Computed values

Ta3AlC2 MAX phase (uniaxial strain ε = -0.75% along [0001]) was studied in SevenNet-l3i5 (machine-learned potential), where its volume equals 13.4 A^3/atom. In the lab, unstrained Ta3AlC2 (P63/mmc) shows a volume of 13.18 Å³/atom (293 K, diffraction).

1T'-tantalum ditelluride was studied in LDA+SOC, where its DOS within ~0.2 eV of EF equals 0.399 states/eV per atom.

In4Cl3Br (P4/mmm) was studied in HSEsol, where its computed direct band gap equals 1.321 eV.

Cu2WS4 (P-42m) (+3% biaxial strain in the (001) plane, other dimensions held) was studied in PET-OMAD-S+D3(BJ) (machine-learned potential), where its E(ε) − E(0) equals 14.98 meV/atom and its ⟨σ∥⟩ (tension positive) equals 3.833 GPa.

TaMoSe2Te2 (P3m1) ((0001) biaxial strain, ε = +2.4%) was studied in WC, where its computed Eg equals 0.00 eV.

Within r2SCAN, HfGeO4 (hafnium germanate) (P-4m2) is found to have a computed Eg of 1.71 eV.

Ga3NPAs (Imm2) was studied in PET-MAD-S 1.6 (machine-learned potential), where its ΘD (elastic) equals 425.0 K.

MgZnO2 (R-3m) was studied in PBE0@PBE, where its computed direct band gap equals 5.566 eV. In experiments on MgZnO2 (alloy, P63mc), the band gap is 4.5 eV (film).

A freestanding sheet of PtSe2 (platinum diselenide) (isotropic in-plane strain of -1%) was studied in PBE, where its E_vac − E_CBM equals 4.31 eV.

In2Ga3Sb5 (C2) was studied in SevenNet-l3i5 (machine-learned potential), where its volume equals 32.3 A^3/atom.

SrPbTi2O6 (I4mm) was studied in PBE, where its cell length a equals 5.533 angstrom, its lattice constant c equals 8.402 angstrom, its density ρ equals 6.282 g/cm^3 and its average nearest-neighbor distance equals 2.028 angstrom.

Within CHGNet 0.3.0 (machine-learned potential), TiV3O8 (P2/m) (-2.25% biaxial strain in the (001) plane, other dimensions held) is found to have an E(ε) − E(0) of 14.25 meV/atom and a ⟨σ∥⟩ (tension positive) of -10.42 GPa.

Within PBEsol, B2 MgAg ((111) biaxial strain, ε = -0.75%) is found to have a cell length a of 3.270 angstrom, a density ρ of 6.278 g/cm^3, an average nearest-neighbor distance of 2.825 angstrom, a smallest first-neighbour distance of magnesium of 2.825 angstrom, a distance from Mg to its farthest first-shell neighbor of 2.852 angstrom and a relative change in the (111) interplanar spacing of 0.304 %. Experimentally, unstrained MgAg (CsCl type, Pm-3m) has a = 3.31 Å (298 K). Experimentally, unstrained MgAg (Pm-3m) has a density of 6.042 g/cm³ (single crystal, 298 K).

Within PBE+D3(BJ), Au4C2N3F3 (P-62m) (remark: doubtful) is found to have a DOS within ~0.4 eV of EF of 0.554 states/eV per atom.

Within AM05, Janus SnSSe (P3m1) is found to have a computed Eg of 0.71 eV. Measurements on SnSSe (alloy, P-3m1) find a band gap of 1.59 eV (nanostructure, diffuse reflectance).

Within CHGNet 0.3.0 (machine-learned potential), HfSnO4 (R-3m) is found to have a volume of 11.1 A^3/atom.